Simulation summary

Crystal; Symmetry; System; Functional; Remark; Result; measured
Am2 Br1 Cl1 O2; P4mm; +3% equibiaxial strain in (100); DFT-PBEsol; -; total magnetic moment per atom 2.00 μ_B/atom; -
Au5Cd4; I4/mmm; on the lattice of Au5Ag4; OFR2; -; average DOS within approximately ±0.2 eV of the Fermi level 0.286 states/eV per atom; -
C1 Ga2 Lu4; I4/mmm; -; DFT-r2SCAN; -; "average DOS within approximately ±0.2 eV of the Fermi level 0.302 states/eV per atom; GH 27.16 GPa; E_Hill 72.87 GPa; elastic constant C11 177.0 GPa; elastic constant C12 7.67 GPa; elastic constant C13 50.96 GPa"; -
Co3 Mo3 Pt1; R3m; at a pressure of 8 GPa; DFT-r2SCAN; -; "average DOS within approximately ±0.2 eV of the Fermi level 0.873 states/eV per atom; spin polarisation of the electronic states near the Fermi level -27.04 %; largest local spin magnetic moment μ_spin 1.719 μ_B"; -
ordered Mg₀.₅Zn₀.₅O; P3m1; +1.5% [11-20] uniaxial strain; rSCAN; -; theoretical Eg (direct) 2.297 eV; Mg0.5Zn0.5O (alloy, P63mc): band gap 4.5 eV (film)
Cu1 In5 Pd4; P3m1; -; mBEEF; -; average DOS within approximately ±0.2 eV of the Fermi level 0.417 states/eV per atom; -
CaMgAg2Al2; P-3m1; -; TM; -; theoretical electronic band gap 0.00 eV; -
Ca1 Ga4 Mg1; P6/mmm; -; DFT-r2SCAN; -; average DOS within approximately ±0.2 eV of the Fermi level 0.376 states/eV per atom; -
Ba4 Cl1 F1 N4; C2; -; DFT-r2SCAN; -; "unit-cell parameter a 14.93 angstrom; unit-cell edge length b 4.268 angstrom; c-axis lattice parameter 7.125 angstrom; mass per unit volume 4.955 g/cm3; average nearest-neighbour interatomic distance 2.130 angstrom; conventional-cell β 103.1 °"; -
10H-ZnS; P63mc; +0.75% shear strain between [11-20] and [1-100]; DFT-HSE06; -; theoretical Eg (direct) 3.396 eV; unstrained ZnS (sphalerite, F-43m): band gap 3.6 eV
Al1 F6 La1; Fm-3m; under uniaxial strain of +2% in the [110] direction, other dimensions fixed; DD-RSH-CAM; -; theoretical Eg (direct) 13.98 eV; -
Ag3 Au1 C4 N4 S4; P1; -; DFT-PBEsol; -; me* 0.61 m_e; -
ordered Hf₀.₂Zr₀.₈Zn; P4/mmm; +0.8% [100] uniaxial strain; DFT-PBEsol; -; "average DOS within approximately ±0.2 eV of the Fermi level 0.277 states/eV per atom; strain energy Es 0.263 meV atom⁻¹; applied uniaxial stress (σ > 0 for tension) 0.565 GPa"; -
Co7 Rh1; Fm-3m; +4.5% equibiaxial strain in (001); WC; -; V/N 11.4 A^3/atom; -
Hf1 O6 Pt1 Sr2; C2/m; -; DFT-r2SCAN; -; V/N 13.0 A^3/atom; -
chloranil (C₆Cl₄O₂); -; +1.5% equibiaxial strain in (001); GAM; doubtful; me* 5.33 m_e; -
NiCuZn2Se4; I-42m; -; DFT (LDA); -; formation energy -0.19 eV/atom; -
cubic perovskite LaCuO₃; -; at a pressure of 16 GPa; DFT-HSE06; -; average DOS within approximately ±0.2 eV of the Fermi level 0.164 states/eV per atom; -
Ag3 C6 Li1 Na2; R32; -; DFT-HSE06; -; "refractive index n (λ = 193 nm) 1.739; k at 193 nm 0.797"; -
Ag4 Cd1 La5; P4/mmm; -; v2-sregTM; -; theoretical electronic band gap 0.00 eV; -
Cu6 F8 Sr1; R-3; -; DFT-r2SCAN; -; theoretical Eg (direct) 0.644 eV; -
C6 F8 O4; P-1; at a pressure of 3 GPa; DFT (LDA); -; V/N 9.1 A^3/atom; -
KC2N2I; C2/m; -; GLLB-SC; -; theoretical Eg (direct) 7.091 eV; -
Bi1 Br6 Cs2 In1; Fm-3m; -; DFT-r2SCAN; -; direction-averaged hole mass mh (harmonic mean) 0.079 m_e; -
Co2 Hf1 Ir2 Pb2 Zr1; P-4m2; -; DFT-r2SCAN; doubtful: it relaxed to a cell whose proportions differ from the given one's by over 8%; "elastic constant C13 150.1 GPa; elastic constant C33 205.8 GPa; elastic constant C44 78.40 GPa; largest local spin magnetic moment μ_spin 1.744 μ_B; ν (Hill average) 0.361; speed of sound (longitudinal, polycrystalline) 4.080 km s⁻¹"; -
triclinic Mg₂V₂O₇; -; -3% equibiaxial strain in (001); DFT-HSE06; doubtful; me* 3.73 m_e; -
O4 Os1 Rb4; C2/m; -; DFT-r2SCAN; -; avg. NN distance at the Os site (4 neighbors) 1.906 angstrom; -
Br4 Cl2 Cs2 Se1; I4/mmm; -; DFT-HSE06; -; theoretical electronic band gap 2.90 eV; -
As2 C2 F12 N2 Te4; P2₁/c; at a pressure of 2 GPa; DSH; -; theoretical Eg (direct) 2.960 eV; -
Fe1 Nb8; Fmmm; -; MACE-MPA-0 (machine-learned potential); -; "GH 31.01 GPa; E_Hill 87.99 GPa; ν (Hill average) 0.419; speed of sound (longitudinal, polycrystalline) 5.130 km s⁻¹; speed of sound (shear waves, polycrystal) 1.917 km s⁻¹; θD from elastic constants 249.6 K"; -
Bi1 Gd2 O2; I4/mmm; +1% equibiaxial strain in (001); DFT-HSE06; -; V/N 21.2 A^3/atom; -
WCoSi; F-43m; -; WC; -; "average DOS within approximately ±0.2 eV of the Fermi level 1.389 states/eV per atom; mean Fermi velocity ⟨vF⟩ 2.254 10⁵ m/s"; -